Computed values

SbSn₂ (P3̄m1), (123̄1) slab
functional: r²SCAN+rVV10
surface energy γ: 0.60 J m-2

rhombohedral O₃PbZr (R3c)
functional: r²SCAN+rVV10
atomic volume: 14.3 Å³ per atom
experimental value: O3PbZr (Pbam): volume 14.25 Å³/atom (300 K, diffraction)

LaO₁₃PbSi₃Y₃ (P6₃), temperature: 300
functional: Boltzmann equation in PET-MAD, on a structure that the potential relaxed and DFT didn't
mean lattice thermal conductivity κ_L at 300 K (BTE, machine learning potential): 1.76 W/(m·K)
largest eigenvalue of the κ_l tensor at 300 K (MLIP + BTE): 2.44 W/(m·K)
lattice thermal conductivity along the least conductive direction at 300 K (BTE, machine-learned potential): 1.42 W/(m·K)
ratio of maximum to minimum directional lattice thermal conductivity at 300 K from the Boltzmann transport equation with a machine learning interatomic potential: 1.73
Tr(κ_L)/3 of the isotope-pure crystal at 300 K from the phonon Boltzmann equation with an ML interatomic potential: 1.76 W/(m·K)
mean ratio of phonon linewidth to phonon frequency at 300 K from the Boltzmann equation with MLIP force constants: 2.49 %

V2C (P-3m1)
functional: r²SCAN
incompressibility: 236 GPa

Th4C3As (R-3m)
functional: r²SCAN
net magnetic moment μ: 0.00 μB/atom

AlSi₂Y (Cmcm)
functional: r²SCAN+rVV10
atomic volume: 18.2 Å³ per atom

P₃STi₄ (P3̄m1)
functional: r²SCAN
crystal density: 4.28 g/cc
cohesion energy: 5.33 eV/atom
total density of states (TDOS) at E_F: 0.409 per eV per atom

F₄KMo (P2₁/c), temperature: 300
functional: Boltzmann equation in r²SCAN
remark: without scattering by spins
orientation-averaged phonon thermal conductivity at 300 K from r²SCAN Boltzmann transport calculations: 0.85 W/(m·K)
lowest principal lattice thermal conductivity at 300 K from the phonon Boltzmann equation with r2SCAN force constants: 0.70 W/(m·K)
ratio of κ_L in the most conductive direction to that in the least conductive at 300 K (Boltzmann transport, r²SCAN): 1.39

inverse perovskite AuK₃O, temperature: 900, bands: hse06, carriers: holes, doping: 19
functional: AMSET without the carriers' screening of phonons (r²SCAN's bands fitted to HSE06's, with spin-orbit coupling)
μ_h (AMSET, 900 K): 0.0 cm²/Vs
AMSET hole mobility along the second-best axis at 900 K: 0.0 cm²/Vs
Fröhlich scattering fraction for holes in the impurity-free crystal at 900 K: 95 %
1/τ_POP (holes, pure crystal, 900 K): 1822.9 per ps
μ_p from AMSET at 900 K and 10¹⁹ holes/cm³: 0.0 cm²/Vs
hole conductivity σ_p from AMSET (10¹⁹ holes/cm³, 900 K): 1 S/cm

Ga2Al2Hf3Sn2O16 (C2/m)
functional: r²SCAN
atomic volume: 11.8 Å³ per atom

Mg2Pb (Fm-3m)
functional: r²SCAN
crystal density: 5.37 g/cc
formation energy with respect to competing phases: -43 meV per atom
cohesion energy: 2.24 eV/atom
experimental value: density 5.1 g/cm³ (antifluorite)

CdF₅Lu (C2/c)
functional: PBE0
atomic volume: 16.9 Å³ per atom

Be2TeSe (P-4m2)
functional: r²SCAN
incompressibility: 68 GPa

MgGeN2 (I-42d)
functional: r²SCAN
ion-clamped dielectric constant (r²SCAN): 4.71

Au₄HfZr (P4/mmm), NSP calculation
functional: r²SCAN
incompressibility: 164 GPa

As₂SbSn₃ (I4/mmm), (310) slab
functional: r²SCAN+rVV10
electron work function: 4.54 eV